Computed values

With SevenNet-0 (machine-learned potential), we obtain for Sr3ZrTi2O9 [P-3m1] a volume of 13.1 Å³/atom. With r2SCAN, we obtain for NaMgAs [P4/nmm] (uniaxially strained by -1% along [100]) a volume of 22.7 Å³/atom. When unstrained NaMgAs (P4/nmm) is measured, the volume is 23.26 Å³/atom (diffraction). Calculations on SnPbZrTiO6 [Imm2] ((001)-plane biaxial strain: -1.2%) with r2SCAN yield a volume of 13.7 Å³/atom. With PBEsol, we obtain for Ba2HfZrO6 [Fm-3m] ((001)-plane biaxial strain: -3%) a volume of 13.9 Å³/atom. Calculations on OsAgS3 [R3c] ((0001)-plane biaxial strain: +1%) with PBE yield a volume of 18.2 Å³/atom. Calculations on ZrTi3N4 [R-3m] (-0.8% biaxial strain in the (0001) plane) with PBEsol yield a volume of 9.8 Å³/atom. Calculations on Na3FeO4 [Pmn21] (+1.6% biaxial strain in the (001) plane) with MACE-MPA-0 (machine-learned potential) yield a volume of 13.5 Å³/atom. Calculations on Al4SeS3 [P3m1] with PET-OMat-S+D3(BJ) (machine-learned potential) yield a volume of 22.2 Å³/atom. With LDA, we obtain for SnMoS4 [P-6m2] ((0001)-plane biaxial strain: -1%) a volume of 18.5 Å³/atom. With PBEsol, we obtain for Mg3Ir [P63/mmc] ((0001)-plane biaxial strain: +4.5%) a volume of 19.7 Å³/atom. When unstrained Mg3Ir (P63/mmc) is measured, the volume is 18.43 Å³/atom (diffraction). With PBE, we obtain for LaNi3Pb2 [P6/mmm] (under 4.5 GPa) a volume of 19.4 Å³/atom. With PET-MAD-S 1.6 (machine-learned potential), we obtain for PtNi3Si4 [Pmc21] (-3% biaxial strain in the (001) plane) a volume of 12.4 Å³/atom. With rev-vdW-DF2, we obtain for half-Heusler ScNiSb [F-43m] a volume of 18.7 Å³/atom. With PET-OMat-S (machine-learned potential), we obtain for Cs2NaBiI6 [I4/mmm] a volume of 49.2 Å³/atom. Calculations on MgZnTe2 [P-4m2] with PET-MAD-S 1.6 (machine-learned potential) yield a volume of 31.0 Å³/atom. With r2SCAN, we obtain for Ni3Pd3Sn2 [Pm] a volume of 14.4 Å³/atom.